DFT results

Formula; Symmetry; Case; measured; Functional; Remark; Result
antifluorite sodium monosulfide; Fm-3m; -; bulk modulus = 49.4 GPa (antifluorite); LDA; -; bulk modulus 34 GPa
CaIr2B2; Fddd; -; -; r2SCAN; -; "EPC constant λ 0.191; mean free path of electrons at 300 K 13.32 nm"
R-phase bismuth iron oxide; -; uniaxially strained by -1.5% along [0001], zero transverse strain; unstrained BiFeO3 (R3c): ordered moment = 3.75 μB (for Fe); PBEsol; -; "largest on-site spin moment 3.498 μ_B; strain energy E_s 1.240 meV/atom; axial stress under uniaxial loading (tensile positive) -2.218 GPa"
CsNaMg2As2; P4mm; -; -; PBEsol; -; "single-crystal elastic constant C13 11.85 GPa; single-crystal elastic constant C33 24.88 GPa; single-crystal elastic constant C44 5.39 GPa; Poisson's ratio (Hill) 0.268; isotropic aggregate V_P 3.279 km/s; polycrystalline transverse sound velocity 1.846 km/s"
HfPtPd2; I4/mmm; -; -; r2SCAN; -; "average DOS within approximately ±0.2 eV of the Fermi level 0.355 states/eV per atom; average Fermi velocity 5.194 10⁵ m/s; polarization-averaged intraband plasma energy 4.413 eV; free-carrier plasma energy in the ab plane 3.956 eV; ω_p ∥ c 5.209 eV; orientation-averaged ρλ product 16.27 10⁻¹⁶ Ω m²"
Zn5S3Te2; Imm2; -; -; Stillinger-Weber (force field); -; V/N 23 Å3/atom
zinc-blende strontium monoxide; -; -; SrO (Fm-3m): volume = 17.18 Å³/atom (diffraction); PBEsol; -; V/N 21 Å3/atom
MgMoSe4; P2/c; -; -; PET-OMat-S (machine-learned potential); without LO-TO splitting; highest phonon wavenumber at q = 0 (without LO–TO splitting) 259 cm-1
RhNi2Ag3; P4/mmm; -; -; PBEsol; -; net magnetic moment μ 0.2 μB/atom
Al2B3As3Sb2; Imm2; under an applied pressure of 8 GPa; -; MS1; doubtful: the result may owe much to the strain of another method's geometry; average DOS within approximately ±0.2 eV of the Fermi level 0.163 states/eV per atom
Sr3OSe2; P-3m1; -; -; PBEsol; -; V/N 25 Å3/atom
Y2Ag2Te; Amm2; -; -; r2SCAN-L; -; V/N 27 Å3/atom
CaPd7; Fm-3m; -; -; PBEsol; -; "Poisson's ratio (Hill) 0.358; isotropic aggregate V_P 4.626 km/s; polycrystalline transverse sound velocity 2.173 km/s; Debye temperature from elastic constants 293.0 K"
Au2In3; P-3m1; in the Ir2In3 lattice; -; r2SCAN; -; "average DOS within approximately ±0.2 eV of the Fermi level 0.324 states/eV per atom; polarization-averaged intraband plasma energy 7.105 eV; free-carrier plasma energy in the ab plane 7.147 eV; ω_p ∥ c 7.020 eV; orientation-averaged ρλ product 11.08 10⁻¹⁶ Ω m²; resistivity–mean free path product in the basal plane 11.46 10⁻¹⁶ Ω m²"
V7Rh; Im-3m; -; -; WC; -; average DOS within approximately ±0.2 eV of the Fermi level 1.239 states/eV per atom
BaTiMnBi2O; Pmmm; -; -; BEEF-vdW; doubtful; "average DOS within approximately ±0.2 eV of the Fermi level 0.461 states/eV per atom; spin polarization near the Fermi level 12.38 %; largest on-site spin moment 3.567 μ_B"
Ga2BiSb; P-4m2; -; -; PBEsol; -; V/N 30 Å3/atom
Ta2WB6; R-3m; -; -; PET-OMAD-S (machine-learned potential); -; formation energy from the elements -0.5 eV atom⁻¹
barium tetrathiophosphate (Ba3P2S8); R-3m; -; -; r2SCAN; -; formation energy from the elements -1.5 eV atom⁻¹
V4WRu; Cmmm; -1% biaxial strain parallel to (001); -; r2SCAN; -; V/N 13 Å3/atom
TaS2; R-3m; -; -; LDA; -; average DOS within approximately ±0.4 eV of the Fermi level 0.470 states/eV per atom
RbAuSeS; Pmc2_1; -; -; HSE06; doubtful: it includes the strain energy of another functional's geometry; mixing enthalpy with respect to P4/mbm RbAuS2 and P4/mbm RbAuSe2 4.022 meV/atom
In2Al2P3As; R3m; +3% biaxial strain parallel to (0001); -; r2SCAN; -; minimum optical phonon frequency ω_min at the Γ point (imaginary modes negative) 44.18 cm-1
Cu2SnSiO6; Pmm2; -; -; PBEsol+DMFT; not the ground state; theoretical energy band gap 2.7 eV
zinc metagermanate (ZnGeO3); Amm2; -; -; DD-r2SCANH; -; theoretical smallest direct gap 5.217 eV
W2SiGe; Pmmm; in the Ti2SiGe lattice; -; PBEsol; -; "average DOS within approximately ±0.2 eV of the Fermi level 0.749 states/eV per atom; average Fermi velocity 5.260 10⁵ m/s; polarization-averaged intraband plasma energy 7.898 eV; orientation-averaged ρλ product 5.595 10⁻¹⁶ Ω m²"
V10CoNi; C2/m; -; -; LDA; -; theoretical energy band gap 0.0 eV
CaRuPtSi2; I-4m2; -; -; HSE06; -; bulk modulus 140 GPa
BiInSb2S6; Cm; under an applied pressure of 2 GPa; -; PET-OMat-S+D3(BJ) (machine-learned potential); without LO-TO splitting; highest phonon wavenumber at q = 0 (without LO–TO splitting) 299 cm-1
CsKNaSb; P-3m1; -1.5% uniaxial strain along [11-20]; -; PBEsol; -; V/N 40 Å3/atom
Nb2Ni4Al3Ge3; I4/mmm; under an applied pressure of 20 GPa; -; HSE06; -; average DOS within approximately ±0.4 eV of the Fermi level 0.207 states/eV per atom
Pt5Sn; P-62m; -; -; HSE06; -; V/N 16 Å3/atom